ZrN (P63/mmc) was studied in PET-MAD-S 1.6 (machine-learned potential), where its V/N equals 12.6 Å³/atom. When ZrN (Fm-3m) is measured, the volume is 11.99 Å³/atom (diffraction).

Within r2SCAN meta-GGA, ScInN2 (Pna21) (remark: doubtful: it includes the strain energy of another functional's geometry) is found to have a relative total energy (R-3m phase taken as zero) of 34.29 meV per atom.

Cs2PdCl6 (Fm-3m) was studied in HSE06@PBE, where its theoretical band gap Eg equals 2.69 eV.

Within PBE+D3(BJ), VGaTe₄ (P2/m) is found to have a formation energy per atom of -0.17 eV atom⁻¹.

In3Ga2P3As2 (R3m) (at 1 GPa) was studied in SevenNet-0 (machine-learned potential), where its lowest ω_opt(Γ) (< 0 if imaginary) equals 36.91 cm^-1.

Mo₇Ti (P2/m) was studied in DFT (PBE), where its V/N equals 15.8 Å³/atom.

Sn₂GeSi (Pmm2) was studied in DFT (PBE), where its formation energy per atom equals 0.12 eV atom⁻¹.

Within WC, Ti₃TaSi₄ (Pmmm) (biaxially strained by +2.4% in the (100) plane) is found to have a theoretical band gap Eg of 0.00 eV.

Within DFT-LDA, AlGa₂N₃ (P3m1) (P3m1 atomic arrangement with 17% mixed pairs) (remark: doubtful: it includes the strain energy of another functional's geometry) is found to have a formation energy per atom of -1.26 eV atom⁻¹.

PtAsCu₆ (Fm-3m) was studied in r2SCAN meta-GGA, where its lowest ω_opt(Γ) (< 0 if imaginary) equals 86.58 cm^-1.

TiHfO₄ (P-4m2) was studied in GW (G₀W₀@PBE), where its theoretical smallest direct gap equals 3.929 eV.

Within PBE+U, CoAg₆O₄ (P6₃mc) is found to have a formation energy per atom of -0.34 eV atom⁻¹.

CrPI (P-6m2) (lattice fixed to that of MoPI) was studied in rev-vdW-DF2, where its D(E) averaged from about 0.2 eV below to about 0.2 eV above EF equals 0.637 states/eV per atom, its near-EF spin polarization equals 58.41 % and its maximum site-projected spin moment equals 3.582 Bohr magnetons.

PtNiSi4 (R-3m) was studied in DFT (PBE) (remark: doubtful: it includes the strain energy of another functional's geometry), where its formation energy per atom equals -0.34 eV atom⁻¹.

Within DFT (PBE), PbZrO3 (Amm2) (-2% biaxial strain in the (001) plane) is found to have a lattice parameter a of 4.082 angstrom, a cell length b of 5.808 angstrom, a cell length c of 6.197 angstrom, a ρ of 7.832 g/cc, a nearest-neighbor distance averaged over all atoms of 2.101 angstrom and a distance from zirconium to the closest atom in its first coordination shell of 2.016 angstrom. As measured, PbZrO3 (Amm2) has a = 4.134, b = 5.89, c = 5.897 Å (diffraction, on the paper's own axes). As measured, unstrained PbZrO3 (Pbam) has a density of 8.3 g/cm³.

Within DFT-LDA, SbNbTe₄ (P-6m2) is found to have a D(E) averaged from about 0.2 eV below to about 0.2 eV above EF of 0.876 states/eV per atom.